## FeCoB₂ [#11]
DFT-PBEsol results
total magnetic moment per atom: 0.25 Bohr magnetons per atom

## Cs₂NaAuCl₆ [#139], biaxial ε_∥ = +1.2%, (110) plane
DFT-PBEsol results
CBM effective mass: 1.85 m_0

## InGaS₂ [#187], external pressure of 1.5 GPa
PBE+D3(BJ) results
lowest zone-center optical phonon frequency (negative if imaginary): 26.98 cm^-1

## molybdenum diboride [#194]
DFT-PBE results
electronic density of states near the Fermi level (within about 0.4 eV): 0.293 states/eV per atom

## ZrNb₅N₆ [#155], biaxial ε_∥ = +3%, (101̄0) plane
DFT-r2SCAN results
lattice parameter c: 17.20 Å
crystallographic density D_x: 7.817 g cm⁻³
mean nearest-neighbor separation: 2.226 Å
shortest bond length from Nb to its first coordination sphere: 2.207 Å
longest Nb bond length in the first coordination shell: 2.293 Å
ε_zz (z normal to the (101̄0) plane): -1.732 %

## Nb₃AlC₂ [#194]
DFT-PBE results
average volume per atom: 13.6 Å^3/atom

## nickel monoaluminide [#12], biaxial ε_∥ = -2%, (010) plane
DFT (LDA) results
average volume per atom: 11.6 Å^3/atom
experimental value: unstrained NiAl (Pm-3m): volume = 11.96 Å³/atom (diffraction)

## Hg₂MgSTe₂ [#44]
MACE-MPA-0 (machine-learned potential) results
average volume per atom: 32.7 Å^3/atom

## RuNiGe₂ [#26], biaxially strained by +2.4% in the (001) plane, cell otherwise fixed
PET-OMat-S (machine-learned potential) results
E_strained − E_unstrained: 15.89 meV atom⁻¹
mean in-plane stress (negative in compression): 6.984 GPa

## InGe₂SbTe₅ [#156]
rev-vdW-DF2 results
average volume per atom: 29.6 Å^3/atom

## BiTiO₃ [#160]
DFT-PBEsol results
electronic density of states near the Fermi level (within about 0.2 eV): 0.566 states/eV per atom

## CoZnO₂ [#8]
SCAN results
max. atomic spin moment m_s: 2.525 μB

## SnGeS₂Se₂, isolated sheet
rSCAN results
remark: doubtful
ionization potential: 6.55 eV

## Al₃Sb₂As [#156]
DFT (LDA) results
reciprocal of the direction-averaged inverse hole effective mass: 0.199 m_0
Voigt–Reuss–Hill shear modulus: 34.89 GPa
VRH-averaged elastic modulus E: 87.87 GPa
elastic stiffness coefficient c11: 112.7 GPa
elastic stiffness coefficient c12: 37.28 GPa

## PdPtNi6 [P4/mmm]
DFT-PBEsol results
remark: doubtful
total magnetic moment per atom: 0.62 Bohr magnetons per atom

## Sn₅STe₄ [#139]
DFT-r2SCAN results
remark: doubtful: it includes the strain energy of another functional's geometry
formation energy per atom: -0.26 eV atom⁻¹

## GaAlO3 [Cm], +3% biaxial strain in the (100) plane
DFT-PBEsol results
calculated lowest direct bandgap: 3.111 eV
experimental value: GaAlO3 (alloy, R-3c): band gap = 6.45 eV (film, XPS energy-loss onset)

## LiYPCl [R3m], +0.75% biaxial strain in the (0001) plane
PET-MAD-S 1.6+D3(BJ) (machine-learned potential) results
average volume per atom: 21.9 Å^3/atom

## Ni₃AuAl [#198]
DFT-PBE results
average volume per atom: 13.2 Å^3/atom

## Ta₅NbN₆ [#8], uniaxial strain ε = +2% along [100]
DFT-PBEsol results
E_strained − E_unstrained: 6.128 meV atom⁻¹
stress along the uniaxial loading direction (positive for tension): 8.610 GPa

## silver(I) metaphosphate [#227]
r²SCAN+D3(BJ) results
average volume per atom: 9.6 Å^3/atom
experimental value: AgPO3 (P21/c): volume = 13.11 Å³/atom (diffraction)

## B₃Al₃N₄P₂ [#8]
vdW-DF-C09 results
average volume per atom: 10.9 Å^3/atom

## Sr₄As₂O [#139], cell parameters taken from Sr₄P₂O
DFT-PBE results
mean nearest-neighbor separation: 2.705 Å
avg. NN distance at the As site (9 neighbors): 3.330 Å

## Mg3Ni3As4 [P-43m]
DFT-PBE results
remark: doubtful
electronic density of states near the Fermi level (within about 0.2 eV): 0.570 states/eV per atom